Computed values

When TaFeSi (space group Pnma) is calculated with DFT (PBEsol), the net magnetization is 0.0 μ_B/atom.
When Sc2Co2In (space group P4/mbm) (double counting: fixed, bands: r2scan, kelvin: 600) is calculated with r2SCAN+DMFT at 600 K with a fixed double counting, paramagnetic, the band gap of the paramagnetic state from DMFT is 0.0 eV.
We ran DFT (r2SCAN) on cubic LiIr$_{2}$H$_{6}$ (space group Fm-3m, cubic) and found that its density is 8.56 g cm⁻³, its energy relative to competing phases is 154 meV atom⁻¹, its cohesive energy is 3.35 eV per atom and its electronic DOS g(E$_{F}$) is 0.25 per eV per atom.
When As9F (space group R3) is calculated with hybrid DFT (HSE06), the calculated smallest direct gap is 2.17 eV.
We ran derived from diffusion Monte Carlo on cohesion (with LDA's fixed nodes) and from the RPA on formation and cohesion (on r2SCAN's orbitals) on trigonal SiB$_{2}$CS$_{2}$ (space group P3m1, trigonal) and found that its RPA underestimation of the cohesive energy is 0.35 eV per atom.
When cubic Fe$_{4}$Os$_{3}$Ir$_{9}$ (space group Pm-3n, cubic) is calculated with DFT (r2SCAN), the net magnetization is 0.0 μ_B/atom.
When orthorhombic CrRuP (space group Pnma, orthorhombic) is calculated with DFT (r2SCAN), the max. atomic moment is 3.01 μ_B, the saturation magnetization is 0.00 T and the min(E$_{non}$-FM) − E$_{FM}$ is -265 meV per magnetic atom.
When monoclinic CuMgCrTe$_{3}$ (space group P2$_{1}$/m, monoclinic) is calculated with r2SCAN+rVV10 (remark: the magnetic order is undecided), the net magnetization is 0.5 μ_B/atom.
We ran r2SCAN+U on orthorhombic Fe$_{2}$MoO$_{6}$ (space group Aea2, orthorhombic) and found that its elastic shear modulus is 41 GPa and its elastic modulus (E) is 108 GPa.
We ran DFT (r2SCAN) on Bi3RhZrIr3O14 (space group R-3m) (remark: the magnetic order is undecided) and found that its net magnetization is 0.0 μ_B/atom.
We ran DFT (r2SCAN) on Ba2ZnZrS5 (space group Pnma) and found that its atomic volume is 27 Å^3/atom.
We ran hybrid DFT (HSE06) on hexagonal BaTcO$_{3}$ (space group P6$_{3}$/mmc, hexagonal) and found that its atomic volume is 14 Å^3/atom.
Experiment gives FeO(OH) (Cmc21) a volume of 9.31 Å³/atom (diffraction). We ran r2SCAN+U+rVV10 on orthorhombic FeO(OH) (space group Pmc2$_{1}$, orthorhombic) and found that its atomic volume is 9 Å^3/atom.
When Zn4BeO5 (space group P21) is calculated with DFT (r2SCAN), the atomic volume is 11 Å^3/atom.
We ran r2SCAN+rVV10 on triclinic Sb$_{2}$Si$_{3}$S$_{6}$ (space group P-1, triclinic) (remark: the crystal is unstable) and found that its S release energy relative to solid S is 1.07 eV per S atom.
We ran hybrid DFT (HSE06) on KCr3MnH12 (space group P1, no. 1) and found that its calculated band gap is 1.7 eV.
We ran r2SCAN+rVV10 on orthorhombic AgCdCr$_{2}$V$_{2}$Se$_{8}$ (space group Imm2, orthorhombic) and found that its calculated band gap is 0.0 eV.
We ran DFT (r2SCAN) on a (110)-oriented surface of tetragonal Nb$_{2}$RuRh$_{4}$Pt (space group I4/mmm, tetragonal) and found that its surface energy σ is 2.8 J/m^2.
We ran DFT (r2SCAN) on orthorhombic BeGa$_{2}$SiN$_{4}$ (space group C222$_{1}$, orthorhombic) and found that its net magnetization is 0.0 μ_B/atom.
When tetragonal Cs$_{4}$Mn$_{3}$(AsF$_{6}$)F$_{9}$ (space group P4/nmm, tetragonal) is calculated with r2SCAN+U, the net magnetization is 0.0 μ_B/atom.
We ran DFT (r2SCAN) on monoclinic Ca$_{2}$MnRuO$_{6}$ (space group P2$_{1}$/c, monoclinic) and found that its max. atomic moment is 2.83 μ_B, its saturation magnetization is 0.11 T, its absolute spin polarisation at the Fermi level is 100 % and its min(E$_{non}$-FM) − E$_{FM}$ is -77 meV per magnetic atom.
We ran r2SCAN+rVV10 on monoclinic Mn$_{2}$Sc$_{2}$S$_{5}$ (space group Cm, monoclinic) and found that its atomic volume is 20 Å^3/atom.
When CuPd2F6 (space group C2/m) is calculated with DFT (r2SCAN), the net magnetization is 0.0 μ_B/atom.
We ran DFT (r2SCAN) on monoclinic Fe$_{4}$CoAl$_{4}$Si (space group Pm, monoclinic) and found that its net magnetization is 0.1 μ_B/atom.
We ran DFT (r2SCAN) on orthorhombic ScRhSn$_{2}$ (space group Pbam, orthorhombic) (NM calculation) and found that its atomic volume is 20 Å^3/atom.
We ran r2SCAN+U on orthorhombic CuNiGeO$_{4}$ (space group Imma, orthorhombic) and found that its atomic volume is 10 Å^3/atom.
When trigonal CBi$_{2}$ (space group P-3m1, trigonal) is calculated with r2SCAN+rVV10, the calculated band gap is 0.0 eV.
When cubic TiMo$_{2}$Ga (space group Fm-3m, cubic) is calculated with DFT (r2SCAN), the enthalpy of formation is 0.1 eV per atom.
We ran r2SCAN+rVV10 on CoSb2Te5 (space group P-3m1) and found that its atomic volume is 28 Å^3/atom.
We ran DFT (r2SCAN) on a (110)-oriented surface of tetragonal WMn$_{5}$Al$_{2}$ (space group P4/mmm, tetragonal) and found that its surface energy σ is 2.1 J/m^2.
We ran DFT (r2SCAN) on V2CrB6 (space group P6/mmm) (remark: the magnetic order is undecided) and found that its net magnetization is 0.3 μ_B/atom.
We ran DFT (r2SCAN) on rhombohedral LiBeTiF$_{7}$ (space group R3, rhombohedral) and found that its density is 2.15 g cm⁻³, its energy relative to competing phases is 25 meV atom⁻¹ and its cohesive energy is 5.13 eV per atom.